Formula; Symmetry; Case; Theory; Remark; Result; experiment
orthorhombic Co₂Fe₂Ni₃Pt; Pmm2; -1.6% [100] uniaxial strain; EAM (force field); -; cell volume per atom 11.4 Å³/atom; -
hexagonal Al₃LaLi₂; P6/mmm; -; DFT (PBEsol); -; formation enthalpy -0.29 eV atom⁻¹; -
GaS; -; sheet; DFT (PBE); -; calculated bandgap energy 2.38 eV; -
ZrTiSi2; Pmc21; -; DFT (PBEsol); -; density of states within about 0.2 eV of the Fermi energy 0.293 states/eV per atom; -
rhombohedral CuGaInO₄; R3m; -; DFT (PBEsol); -; cell volume per atom 11.6 Å³/atom; -
orthorhombic O₂Si; Pccn; biaxially strained by -0.8% in the (100) plane; MACE-MPA-0 (machine-learned potential); -; cell volume per atom 13.9 Å³/atom; unstrained O2Si (P3221): volume 12.56 Å³/atom (diffraction)
hexagonal AlB₅N₆; P6̄2m; -1.5% [11̄00] uniaxial strain; DFT-LDA; -; calculated direct band gap 3.698 eV; -
TiHf2NbO8; P2; -; DFT (PBEsol); doubtful: the average over energy may be far from the value at the Fermi level itself, and can even change the other way; "density of states within about 0.4 eV of the Fermi energy 0.329 states/eV per atom; spin polarization ratio near the Fermi energy 52.49 %"; -
tetragonal Fe₂O₆SrZr; P4/mmm; -; DFT-LDA; -; net magnetic moment μ 0.38 μ_B/atom; -
Mg3FeSi2O8; Pmc21; +2% biaxial strain in the (001) plane, other dimensions held; DFT (PBEsol); -; "maximum local spin moment 3.580 μB; energy difference ΔE with respect to the unstrained lattice 8.119 meV/atom; avg. in-plane stress (+ = tension) 6.371 GPa"; -
SiGe; R3m; +1% biaxial strain in the (0001) plane, other dimensions held; r2SCAN meta-GGA; -; softest optical mode frequency at q = 0 (negative if unstable) 99.47 1/cm; -
orthorhombic B₄Fe₂Mo; Immm; biaxially strained by +1.5% in the (100) plane; DFT-LDA; -; net magnetic moment μ 0.20 μ_B/atom; -
rhombohedral As₂MgTl₂; R3̄m; -; r2SCAN meta-GGA; -; cell volume per atom 26.5 Å³/atom; -
rhombohedral Co₈NbTa₂Ti; R3m; +1.6% [0001] uniaxial strain; MACE-MPA-0 (machine-learned potential); -; cell volume per atom 12.8 Å³/atom; -
tetragonal N₈Si₅Zr; I4̄; -; PET-MAD-S 1.6 (machine-learned potential); -; cell volume per atom 10.5 Å³/atom; -
monoclinic ordered HfSnSe₁.₅S₂.₅; Cm; shear strain of +4.5% between the [010] and [100] directions; PBE+D3(BJ); -; calculated bandgap energy 0.00 eV; -